First-principles data

At the PET-OMat-S (machine-learned potential) level, B2 MnPd (Pm-3m) (+1% uniaxial strain along [001]) shows a mean atomic volume of 15 Å³ per atom. Experiment gives unstrained MnPd (Pm-3m) a volume of 15.63 Å³/atom (diffraction).
At the r2SCAN+D4 level, HgBe7Te8 (Pm) shows an orientationally averaged effective hole mass (harmonic average) of 0.341 mₑ.
According to DFT (PBEsol), Y2Co2O3S3 (P-4m2) has a net magnetization of 0.1 μB/atom.
According to GW (G₀W₀@PBEsol), LaAlO3 (Imma) has a calculated E_gap of 5.2 eV. In experiments on LaAlO3 (R-3c), the band gap is 5.6 eV (single crystal, optical measurement).